DFT results

Task: estimate the optB86b-vdW result for RbInO (C2/m).
Answer: D_calc 4.86 g/cm³ and energy above the convex hull of competing phases -3 meV atom⁻¹

Q: What does r2SCAN give for the BeRh2O4 (111) surface (Fd-3m) (remark: may be polar)?
A: The surface energy γ is 1.65 J/m².

Task: estimate the HSE06+D3 result for rhombohedral copper monoiodide (R-3m).
Answer: magnetic moment 0.00 μB/atom

Q: What does a calculation of Ce³⁺'s light (PBEsol ΔSCF and a learned potential's force constants) give for Sr2BN2F (Pnma)?
A: The spectral width of each of the two Ce³⁺ luminescence bands at T = 300 K is 326 meV.

Q: What does r2SCAN give for Ba2PtAg (P2_1/m)?
A: The heat of formation is -0.58 eV per atom.

Task: estimate the an estimate of the light of Eu²⁺ (r²SCAN+U ΔSCF, scaled to measurement, and a learned potential's force constants for a structure that it relaxed and DFT didn't) result for cubic KSF.
Answer: predicted 5d → 4f emission energy Eem of Eu²⁺ 3.72 eV

Task: estimate the band alignment in G0W0 (on r²SCAN's bands) result for the (101) surface plane of tetrarooseveltite (bismuth orthoarsenate).
Answer: G0W0 ionization potential 7.55 eV and EA (G0W0, most stable surface) 2.64 eV

Q: What does r²SCAN+rVV10 give for Y2NiBr (Pnma)?
A: The D_calc is 5.18 g/cm³, the energy above the convex hull of competing phases is 56 meV atom⁻¹, the cohesive energy is 4.65 eV per atom and the density of states at the Fermi level is 0.70 per eV per atom.

Q: What does r2SCAN give for ZrNi2Si2 (I4/mmm)?
A: The mean atomic volume is 13.6 A^3/atom.
In the lab, it shows a volume of 13.61 Å³/atom (diffraction).

Task: estimate the r²SCAN+rVV10 result for caesium metaarsenite (CsAsO2) (Pbcm).
Answer: heat of formation -1.67 eV per atom

Task: estimate the HSE06 result for K5NO4(NO3)2 (Imm2).
Answer: calculated smallest direct band-gap energy Eg,dir 3.34 eV

Q: What does VASP (PBEsol with hybrid band edges) give for Si, doped with 10^20.2 cm⁻³ Al, grown at 650 °C (remark: in holes, at the solubility limit)?
A: The log10 of the doping limit in cm⁻³ is 17.92.

Task: estimate the r²SCAN+U+rVV10 result for Ca2FeO3Cl (P4/nmm).
Answer: mean atomic volume 14.2 A^3/atom
When Ca2FeO3Cl (P4/nmm) is measured, the volume is 14.44 Å³/atom (diffraction).

Q: What does r²SCAN+rVV10 give for Ba2CuO2I (C2/m)?
A: The D_calc is 4.72 g/cm³, the energy above the convex hull of competing phases is 33 meV atom⁻¹ and the cohesive energy is 4.76 eV per atom.

Q: What does r2SCAN give for the (0001) surface of CsTh2ZrAs4 (R-3m)?
A: The vacuum work function is 0.86 eV.

Q: What does r2SCAN give for BaRh2B2 (Fddd)?
A: The D_calc is 7.57 g/cm³, the energy above the convex hull of competing phases is 45 meV atom⁻¹, the cohesive energy is 5.57 eV per atom and the density of states at the Fermi level is 0.24 per eV per atom.

Q: What does r²SCAN+D4 give for baddeleyite-type niobium(V) oxynitride (P2_1/c)?
A: The calculated band-gap energy is 1.99 eV.
In experiments on NbON (P21/c), the band gap is 2.1 eV (film).

Task: estimate the r²SCAN+rVV10 result for BaSn2N2 (P-3m1).
Answer: mean atomic volume 20.3 A^3/atom

Task: estimate the VASP (PBE) result for the 3C-SiC(111) C face with a mixed CN/H (2:1) termination at a strain of −0.5%.
Answer: ΔE_graft 0.433 eV per site

Task: estimate the r2SCAN result for antiperovskite MgNi3C (remark: the magnetic order is undecided).
Answer: magnetic moment 0.11 μB/atom

Q: What does r2SCAN give for the BaPd2Si (010) surface (Cmcm)?
A: The vacuum work function is 3.51 eV.

Task: estimate the r²SCAN+rVV10 result for cubic cesium hexaiodozirconate.
Answer: mean atomic volume 43.4 A^3/atom

Q: What does r²SCAN+rVV10 give for the LiAlSnSe4 (110) surface (I-4)?
A: The surface energy γ is 0.60 J/m².

Task: estimate the r2SCAN result for LaPtGe3 (I4mm).
Answer: D_calc 9.02 g/cm³, energy above the convex hull of competing phases 11 meV atom⁻¹, cohesive energy 5.05 eV per atom and density of states at the Fermi level 0.25 per eV per atom